AlIn₃PAs₃ in Pmm2 by DFT (LDA) => V/N 25.2 A^3/atom
ordered MgS₀.₅Te₀.₅ in R3m by SevenNet-l3i5+D3(BJ) (machine-learned potential) => V/N 27.2 A^3/atom
BaHfRuAs2 in I-4m2 by DFT-PBEsol => V/N 22.4 A^3/atom
ZnZrHfN in C2/m by DFT-HSE06 => V/N 15.8 A^3/atom
TaNb5Si2 in P-4m2 by AM05 => V/N 16.1 A^3/atom
Zr₃TaCN₃ in Pmm2 by AM05 => V/N 11.6 A^3/atom
ordered PbS₀.₅Se₀.₅ in C2/m, -2% biaxial strain in the (001) plane by HSE12s => V/N 27.1 A^3/atom
AgCu2AsTe4 in I-42m, -0.8% biaxial strain in the (001) plane by DFT-HSE06 => V/N 28.0 A^3/atom
MnSb₂ in I4/mcm by DFT-r2SCAN => V/N 22.0 A^3/atom
Ag₂CsI₃ in Immm by M06-SX => V/N 39.2 A^3/atom; vs experiment: Ag2CsI3 (Pnma): volume 39.52 Å³/atom (diffraction)
AlGaB₂Sb₄ in Amm2 by DFT-PBEsol => V/N 23.0 A^3/atom
cubic diamond (C), -2.4% uniaxial strain along [111] by DFT-r2SCAN => V/N 5.5 A^3/atom; vs experiment: unstrained C (Fd-3m): volume 5.67 Å³/atom (313 K, diffraction)